DFT results

We ran DFT-PBEsol on TlS₃Cl (R3m) and found that its computed smallest valence-to-conduction band gap at the same k-point is 1.647 eV. When ScGa2AlN4 (P2/m) is calculated with DFT (LDA), the computed smallest valence-to-conduction band gap at the same k-point is 2.159 eV. We ran SCAN on LaTeF (P6̄m2) and found that its computed smallest valence-to-conduction band gap at the same k-point is 1.053 eV. When Mg₇Se₆Te (R3m) is calculated with hybrid DFT (HSE06), the computed smallest valence-to-conduction band gap at the same k-point is 2.353 eV and the hole effective mass (harmonic mean over directions) is 0.505 m₀. When CsPbBr₃ (I4/mcm) (+1.6% biaxial strain in the (110) plane) is calculated with DFT (LDA), the computed smallest valence-to-conduction band gap at the same k-point is 1.674 eV. When Cu₂GaScTe₄ (I4̄) (on the lattice of Cu2GaAlTe4) is calculated with GW (G0W0@r2SCAN), the computed smallest valence-to-conduction band gap at the same k-point is 1.644 eV. We ran HSE06+D3(BJ) on HfSSe (P3m1) (at 6 GPa) and found that its computed smallest valence-to-conduction band gap at the same k-point is 1.634 eV. We ran GW (G0W0@HSE06) on Li₂NaTaS₄ (P4̄2m) (+4.5% biaxial strain in the (001) plane, other dimensions held) and found that its computed smallest valence-to-conduction band gap at the same k-point is 6.184 eV. We ran PBEsol+D3 on InS (R3̄m) and found that its computed smallest valence-to-conduction band gap at the same k-point is 0.729 eV. In experiments on InS (orthorhombic, Pnnm), the smallest direct gap is 2.58 eV (single crystal, 10 K, optical absorption). When MgZn₃STe₃ (R3m) (on the lattice of CdZn3STe3) is calculated with TPSSh, the computed smallest valence-to-conduction band gap at the same k-point is 1.905 eV. When MgAg₂Te₂ (P3̄m1) is calculated with DFT (LDA), the computed smallest valence-to-conduction band gap at the same k-point is 0.589 eV. We ran hybrid DFT (HSE06) on ZrSnO4 (Cmmm) and found that its computed smallest valence-to-conduction band gap at the same k-point is 3.885 eV. We ran HSE06+D3(BJ) on 4H-SnS₂ (P6₃mc) (+4.5% biaxial strain in the (0001) plane, other dimensions held) and found that its computed smallest valence-to-conduction band gap at the same k-point is 1.981 eV. As measured, unstrained SnS2 (CdI2 type, P-3m1) has a smallest direct gap of 2.88 eV (single crystal, forbidden direct transitions, optical absorption). We ran hybrid DFT (HSE06) on BeMgCd2Te4 (P-42m) (+1.6% biaxial strain in the (001) plane) and found that its computed smallest valence-to-conduction band gap at the same k-point is 2.318 eV. We ran hybrid DFT (HSE06) on hexagonal ZnTe (P6₃mc) (+1.5% biaxial strain in the (10-10) plane, other dimensions held) and found that its computed smallest valence-to-conduction band gap at the same k-point is 2.049 eV. As measured, ZnTe (P63mc) has a band gap of 2.3 eV (nanostructure, micro-photoluminescence of single nanowires at room temperature). When BaCaTe₂ (R3m) (on the lattice of BaSrTe2) is calculated with hybrid DFT (HSE06), the computed smallest valence-to-conduction band gap at the same k-point is 2.830 eV. We ran hybrid DFT (HSE06) on In₂Ga₅P₄As₃ (Cm) and found that its computed smallest valence-to-conduction band gap at the same k-point is 1.453 eV and its hole effective mass (harmonic mean over directions) is 0.198 m₀. When LaThN₂I (P2₁/m) (at 1 GPa) is calculated with hybrid DFT (HSE06), the computed smallest valence-to-conduction band gap at the same k-point is 3.304 eV. When Cd₂Hg₂ZnTe₅ (R3m) is calculated with r2SCAN+D3(BJ)-ATM+SOC (remark: doubtful: the gap is so narrow that the bands may be crossed or inverted), the computed smallest valence-to-conduction band gap at the same k-point is 0.070 eV. We ran hybrid DFT (HSE06) on CsScSSe (R3m) and found that its computed smallest valence-to-conduction band gap at the same k-point is 2.966 eV. We ran DFT-PBEsol on InGaZnO₄ (R3m) (at 5 GPa) and found that its computed smallest valence-to-conduction band gap at the same k-point is 1.276 eV. Experiment gives InGaZnO4 (R-3m) at ambient pressure a band gap of 3.5 eV (single crystal). When β-Ga₂O₃ (C2/m) (+2% biaxial strain in the (001) plane) is calculated with AM05, the computed smallest valence-to-conduction band gap at the same k-point is 2.082 eV. Experimentally, unstrained Ga2O3 (β, C2/m) has a smallest direct gap of 4.9 eV (ARPES). When Cd2AgAlTe4 (I-42m) is calculated with hybrid DFT (HSE06), the computed smallest valence-to-conduction band gap at the same k-point is 1.763 eV. We ran HSEsol+SOC on In₃GaSb₄ (I4̄2m) (remark: doubtful: the gap is so narrow that the bands may be crossed or inverted) and found that its computed smallest valence-to-conduction band gap at the same k-point is 0.016 eV. When AlBN₂ (R3m) is calculated with M11, the computed smallest valence-to-conduction band gap at the same k-point is 10.73 eV. We ran HISS on Li₂ZnSiS₄ (Pmn2₁) and found that its computed smallest valence-to-conduction band gap at the same k-point is 4.685 eV. When InSbSeTe₂ (C2/m) (+3% uniaxial strain along [010], other dimensions held) is calculated with rVV10 (remark: doubtful: the gap is so narrow that the bands may be crossed or inverted), the computed smallest valence-to-conduction band gap at the same k-point is 0.222 eV. When LiCl (P63mc) is calculated with hybrid DFT (HSE06), the computed smallest valence-to-conduction band gap at the same k-point is 7.347 eV. As measured, LiCl (Fm-3m) has a band gap of 9.4 eV. When tetragonal zircon BiVO4 (I41/amd) (+1.5% uniaxial strain along [001]) is calculated with r2SCAN50, the computed smallest valence-to-conduction band gap at the same k-point is 6.624 eV. When rutile SnO₂ (P4₂/mnm) (+1.6% uniaxial strain along [110]) is calculated with LAK, the computed smallest valence-to-conduction band gap at the same k-point is 1.831 eV. In the lab, unstrained SnO2 (tetragonal, P42/mnm) shows a band gap of 3.54 eV (300 K). When PbCd₄Te₂Se₃ (Cm) is calculated with hybrid DFT (HSE06), the computed smallest valence-to-conduction band gap at the same k-point is 2.197 eV. We ran hybrid DFT (HSE06) on Na₂InBiIBr₅ (P1) and found that its computed smallest valence-to-conduction band gap at the same k-point is 2.516 eV.